1. zinc-blende gallium antimonide (No. 216): optB88-vdW computed band gap 0.00 eV; vs experimental value: band gap 0.7 eV (zincblende, 300 K)
2. antifluorite beryllium carbide, +3% biaxial strain in the (001) plane: HSE06@PBE computed band gap 1.42 eV
3. Na3As-type sodium antimonide, +2% biaxial strain in the (0001) plane: PBE0@PBE computed band gap 1.52 eV; vs experimental value: Na3Sb (hexagonal, P63/mmc): band gap 1.1 eV (n-type photocathode)
4. In2AlP2As (P3m1): HSE06@PBE computed band gap 1.77 eV